crystal & space group & system & experimental value & theory & remark & result \\
\hline
antifluorite Rb2Se & Fm-3m & - & a = 8.01 Å (quoted from the D'Ans-Lax handbook), density = 3.22 g/cm³ & DFT-PBE & - & lattice constant a 8.121 Å; density 3.100 g/cm³; mean distance to the nearest neighbour 3.516 Å; shortest distance from Rb to its first shell of neighbours 3.516 Å; longest distance from Rb to its first shell of neighbours 3.516 Å \\
GaB5N4P2 & Cm & - & - & PBE+D3 & doubtful & hole mass (harmonic mean over directions) 0.451 m_e \\
KHgCO$_3$F & P$\bar{6}$m2 & - & - & PW91 & - & computed smallest direct gap 0.564 eV \\
Zr$_2$SbAs$_3$S$_{12}$ & Pm & - & - & r2SCAN+rVV10 & - & computed band gap 1.21 eV \\
ReWMo$_2$S$_8$ & P$\bar{6}$m2 & - & - & PBE+D3(BJ) & - & volume 17.1 Å³/atom \\
Ga4Te2SeS & - & sheet & - & DFT-HSE06 & doubtful: differences from other cells or methods may come from unequal k-meshes, smearings or other settings & computed smallest direct gap 2.403 eV \\
BaSrO2 & P4/mmm & at 3 GPa & - & DFT-PBEsol & - & volume 18.6 Å³/atom \\
ZrTiNi2Si4 & Pm & +4.5% biaxial strain in the (010) plane & - & DFT (LDA) & - & lattice constant a 5.279 Å; lattice constant b 3.647 Å; lattice constant c 5.771 Å; density 5.512 g/cm³; mean distance to the nearest neighbour 2.407 Å; shortest distance from Ni to its first shell of neighbours 2.317 Å \\
Mg$_2$GeO$_2$Se$_2$ & Cm & [010] axis strained uniaxially by -3% & - & DFT-PBEsol & - & volume 19.5 Å³/atom \\
ordered ScIn$_{0.5}$Ga$_{0.5}$O$_3$ & R3 & - & - & HSEsol & - & computed band gap 4.88 eV \\
In2GaSb2Bi & Imm2 & -4.5% uniaxial strain along [001] & - & DFT-PBEsol & - & longest distance from Ga to its first shell of neighbours 2.745 Å; mean transverse strain 1.698 % \\
Na$_2$S & P6$_3$/mmc & under an applied pressure of 4 GPa & - & HSE06@PBE & - & computed smallest direct gap 3.034 eV \\